Calculated properties

compound; symmetry; case; measured; theory; result
wurtzite BAs; P63mc; -; BAs (zinc blende, F-43m): smallest direct gap = 4.12 eV (300 K, spectroscopic ellipsometry); GFN1-xTB (tight binding); computed smallest direct gap 2.583 eV
AgMo3; P4/mmm, No. 123; -; -; DFT (LDA); "N(E) within ~0.2 eV of E_F 0.783 states/eV per atom; average Fermi velocity 5.512 10⁵ m/s"
W2Nb; I4/mmm, No. 139; -; -; DFT-PBEsol; formation energy from the elements -0.1 eV per atom
rutile SnO2; P42/mnm; -1% uniaxial strain along [001]; -; AM05; lowest optical-branch frequency at the BZ center (negative for an imaginary mode) 45.57 cm-1
chalcopyrite-type LiPN2; -; at 10 gigapascals; LiPN2 (I-42d) at ambient pressure: volume = 9.31 Å³/atom (diffraction); PET-OMat-S (machine-learned potential); volume per atom 9 Å3/atom
rutile ZnF2; P42/mnm; at 4 GPa; ZnF2 (P42/mnm) at ambient pressure: band gap = 7.0 eV; DFT-HSE06; computed smallest direct gap 6.105 eV
ZnBeSeTe; R3m, No. 160; -; -; HSE06@PBE; computed energy band gap 2.3 eV
ScB2; P6/mmm, No. 191; fixed YB2 cell; unstrained ScB2 (P6/mmm): Young's modulus = 480 GPa (experiment quoted from Levchenko et al.); DFT-PBEsol; "N(E) within ~0.2 eV of E_F 0.371 states/eV per atom; average Fermi velocity 5.527 10⁵ m/s; G_Hill 126.4 GPa; aggregate Young's modulus Y (VRH) 259.9 GPa; C11 321.4 GPa; C12 7.60 GPa"
Al2RuTi; F-43m, No. 216; -; -; WC; m_e* 0.42 m_0
β-AlLi; -; +1% axial strain in the [110] direction; -; PET-OMat-S (machine-learned potential); "E(ε) − E(0) 0.398 meV atom⁻¹; axial stress under uniaxial loading (tensile positive) 0.794 GPa"
beta-SiC; -; -1.2% equibiaxial strain in (001); unstrained SiC (β, F-43m): bulk modulus = 220 GPa; DFT-PBEsol; K_0 236 GPa
NaCl-type SrS; -; +3.6% axial strain in the [111] direction; unstrained SrS (Fm-3m): volume = 27.14 Å³/atom (diffraction); DFT (LDA); volume per atom 26 Å3/atom